Computed values

Calculations on orthorhombic Sc₂AgAl (Cmcm, No. 63) with PBEsol yield a volume of 19.3 Å³ per atom.

With PBEsol, we obtain for MgPt2In (Cmcm) a volume of 16.4 Å³ per atom.

With PBEsol, we obtain for rhombohedral ordered Ga₁.₅Al₀.₅O₃ (R-3, No. 148) a volume of 9.7 Å³ per atom.

With vdW-DF-cx, we obtain for tetragonal PoGa₂S₄ (I4/m, No. 87) a volume of 22.9 Å³ per atom.

With HSEsol, we obtain for tetragonal Nb₂CuGe (P4/mmm, No. 123) a volume of 15.2 Å³ per atom.

With HSE06, we obtain for tetragonal MoAgGa₂ (P4/mmm, No. 123) a volume of 15.4 Å³ per atom.

Calculations on monoclinic Ca₂Ga₃Ge (Cm, No. 8) with LDA yield a volume of 19.9 Å³ per atom.

Calculations on NbTaC (P21/m) with PBEsol yield a volume of 13.7 Å³ per atom.

With r²SCAN, we obtain for trigonal In₅AlP₄As₂ (P3m1, No. 156) a volume of 25.7 Å³ per atom.

In the lab, LaAlO3 (R-3c) shows a volume of 11.05 Å³/atom (diffraction). Calculations on rhombohedral lanthanum aluminum oxide (R-3c, No. 167) with PBEsol+D3(BJ) yield a volume of 10.6 Å³ per atom.

Calculations on tetragonal LaNiSi (I4₁md, No. 109) with OFR2 yield a volume of 19.9 Å³ per atom.

As measured, GaN (P63mc) has a volume of 11.52 Å³/atom (diffraction). With PET-OMAD-S (machine-learned potential), we obtain for orthorhombic gallium mononitride (Cmc2₁, No. 36) a volume of 11.4 Å³ per atom.

Calculations on trigonal CdZnSSe (P3m1, No. 156) (-0.8% equibiaxial strain in (0001)) with HSE06 yield a volume of 24.1 Å³ per atom.

Calculations on rhombohedral Hg₄ZnS₄Se (R3m, No. 160) with PBEsol yield a volume of 24.7 Å³ per atom.

Experimentally, TaPd3 (I4/mmm) has a volume of 15.01 Å³/atom (diffraction). Calculations on D022 TaPd3 (I4/mmm) with revTPSS yield a volume of 15.0 Å³ per atom.

With PBEsol, we obtain for tetragonal BaPt₂Zn₂ (I4/mmm, No. 139) (3 GPa) a volume of 19.7 Å³ per atom.